Computed values

1. trigonal Sc2Zn2O5 (space group #164): HSE06 hybrid DFT theoretical E_g 4.32 eV
2. Cd6S2Se3Te (space group P31m), (10-10) surface, 12.9 Å film: HSE12s theoretical E_g 2.30 eV
3. L12 YbIn3, (111) surface plane, 13.2 Å film: r2SCAN meta-GGA theoretical E_g 0.00 eV
4. YInO3 (space group Pnma), (100) surface, 11.6 Å film: HSE06 hybrid DFT theoretical E_g 3.45 eV [experiment: bulk YInO3 (P63cm): band gap 3.8 eV (powder, diffuse reflectance edge)]